Computed values

γ′-Ni3Al, at the r²SCAN equilibrium geometry by RPA => cohesive energy per atom 4.43 eV per atom; vs expt.: cohesive energy = 4.62 eV per atom (L1_2)
CsCl-type LaAg (Pm-3m) by r2SCAN meta-GGA => isotropic Poisson ratio ν 0.353, elastic constant C11 72.9 GPa, elastic constant C12 46.4 GPa, elastic constant C13 46.4 GPa, elastic constant C33 72.9 GPa, elastic constant C44 22.0 GPa; vs expt.: C11 = 60.3 GPa (270 K, elastic constant measurement), C12 = 43.2 GPa (270 K, elastic constant measurement), C44 = 20.9 GPa (270 K, elastic constant measurement)
β-Ag2MoO4 by RPBE => mean atomic volume 16.0 Å³ per atom; vs expt.: volume = 14.45 Å³/atom (298 K, diffraction)
melilite-type Sr2MgSi2O7, at the r²SCAN equilibrium geometry by PBE0 => calculated smallest direct gap 7.36 eV
SmPd2Al3 (P6/mmm) by r2SCAN0 => mean atomic volume 17.6 Å³ per atom; vs expt.: volume = 17.76 Å³/atom (diffraction)
cubic BaF2 (Fm-3m) by vdW-DF3-opt2 => calculated band gap Eg 6.54 eV; vs expt.: band gap = 10.59 eV (fluorite, low temperature)
L12 ErPt3 by PBE0 => unit-cell parameter a 4.060 Å; vs expt.: a = 4.05 Å (ordered Cu3Au type)
cubic Laves phase LuAl2 (Fd-3m) by RPBE => mean atomic volume 19.9 Å³ per atom
CaF2 (Fm-3m), on the r2SCAN+rVV10 structure by r2SCAN meta-GGA => ion-clamped dielectric constant 2.20; vs expt.: electronic permittivity = 2.06
cubic CsPbCl3 (Pm-3m) by RPBE => E_form -1.54 eV per atom
m-ZrO2 by r2SCAN, Reuss's bound, as under hydrostatic pressure => K0 176 GPa; vs expt.: bulk modulus = 187 GPa (single crystal, average of single-crystal elastic constants from Brillouin scattering)
Cs2PdSe8 (I41/acd) by r2SCAN+D4 => E_form -0.57 eV per atom
trigonal Li2ZrF6 by HSEsol => calculated smallest direct gap 9.29 eV
413 MAX phase AlTi4N3 by r2SCAN meta-GGA => unit-cell parameter a 2.980 Å, c-axis lattice parameter 23.405 Å; vs expt.: a = 2.988, c = 23.372 Å (Rietveld refinement of neutron and X-ray powder diffraction)
Ca2Ge (Pnma) by DFT (PBEsol) => mean atomic volume 27.0 Å³ per atom; vs expt.: Ca2Ge (P63mc): volume = 31.39 Å³/atom (diffraction)
Tb3Fe5O12 (Ia-3d) by r2SCAN+U, at 300 K with vibrations => mean atomic volume 12.1 Å³ per atom; vs expt.: volume = 12.02 Å³/atom (diffraction)
HfMo2 (Fd-3m) by DFT (PBE) => unit-cell parameter a 7.569 Å; vs expt.: a = 7.555 Å (η, MgCu2 type)
Li2MoO3(TeO3) (P21/c) by optB86b-vdW => mean atomic volume 12.2 Å³ per atom; vs expt.: volume = 12.17 Å³/atom (293 K, diffraction)
YbTe (Fm-3m) by r2SCAN0 => highest zone-center phonon frequency with LO-TO splitting 144 1/cm, longitudinal optical phonon frequency at the Γ point 144 1/cm; vs expt.: zone-centre LO phonon = 145 cm⁻¹ (IR)
marcasite-type RuSb2 (Pnnm) by MS2 => unit-cell parameter a 5.973 Å, b 6.701 Å, c-axis lattice parameter 3.173 Å; vs expt.: a = 5.951, b = 6.674, c = 3.179 Å (diffraction, on the paper's own axes)
ZrCl4 (P2/c) by vdW-DF2 => E_form -2.11 eV per atom; vs expt.: formation enthalpy = -980.52 kJ/mol (polycrystal, 298.15 K, chlorination calorimetry)
Li2PbGeS4 (I-42m) by SCAN => unit-cell parameter a 6.505 Å, c-axis lattice parameter 7.877 Å; vs expt.: a = 6.522, c = 7.76 Å
TiAu2 (I4/mmm) by BEEF-vdW => E_form -0.37 eV per atom
Ni3V2O8 (Cmce) by vdW-DF2 => E_form -1.94 eV per atom